First-principles data

Calculations on Ti2W3 (space group R-3m, No. 166) with r²SCAN+SOC yield a volume of 15.9 Å³/atom. With r²SCAN+D3(BJ), we obtain for F (space group R-3m, No. 166) (at p = 3 GPa) (remark: without LO-TO splitting) a highest zone-center phonon of 1034 cm-1. With MACE-MPA-0 (machine-learned potential), we obtain for LuInSi2O7 (space group C2, No. 5) a volume of 12.6 Å³/atom. With PBEsol, we obtain for Na3MnH6 (space group R-3) (-1.2% biaxial strain in the (11-20) plane) a largest spin moment on one atom of 1.671 μB, an energy relative to the unstrained cell of 0.648 meV/atom and a mean in-plane stress, positive in tension of -0.794 GPa. Calculations on TaPO5 (space group P4/nmm) (at 5 GPa) with PBEsol yield a theoretical band gap of 3.74 eV. With LAK, we obtain for AuBr3 (space group R-3m, No. 166) a theoretical band gap of 0.00 eV. Calculations on PtNiCuAl3 (space group P3m1, No. 156) with MACE-MPA-0 (machine-learned potential) yield a bulk modulus of 159 GPa. Calculations on Ti2PtPdGa2 (space group P-6m2, No. 187) (at p = 8 GPa) with r2SCAN yield a density of states within about 0.2 eV of the Fermi level of 0.552 states/eV per atom. In experiments on unstrained WSe2 (P63/mmc), the highest zone-centre phonon is 310 cm⁻¹ (resonant Raman scattering). Calculations on 2H-WSe2 (space group P6_3/mmc, No. 194) (strained +1.5% in shear between [11-20] and [0001]) with GFN1-xTB (tight binding) (remark: doubtful: it relaxed to a cell whose proportions differ from the given one's by over 8%; without LO-TO splitting) yield a highest zone-center phonon of 311 cm-1. With r²SCAN+D3(BJ), we obtain for PNO2F6 (space group Cmmm, No. 65) (at p = 1 GPa) a theoretical smallest direct gap of 3.874 eV. Calculations on HfTi2Te6 (space group P-31m) (-3% biaxial strain in the (0001) plane) with r²SCAN+rVV10 (remark: doubtful) yield an energy relative to the unstrained cell of 14.61 meV/atom. Calculations on VAu (space group P4/nmm) (at 8 GPa) with PBEsol yield a magnetic moment of 0.17 μB/atom. With r2SCAN, we obtain for Al5P3Sb2 (space group R3m) (-4.5% biaxial strain in the (10-10) plane) a lowest optical phonon at the zone centre (negative if imaginary) of 36.04 cm⁻¹. Calculations on Cu2TlGaSe4 (space group I-4, No. 82) with AK13 (remark: doubtful: so small a gap may close between the k-points) yield a theoretical band gap of 0.08 eV. Calculations on ordered GaP0.25As0.25Sb0.5 (space group P3m1, No. 156) with HSE06 yield a formation energy of -0.29 eV/atom. Calculations on ordered TiZn0.75Hg0.25 (space group I4/mmm, No. 139) with MACE-MPA-0 (machine-learned potential) yield a bulk modulus of 117 GPa.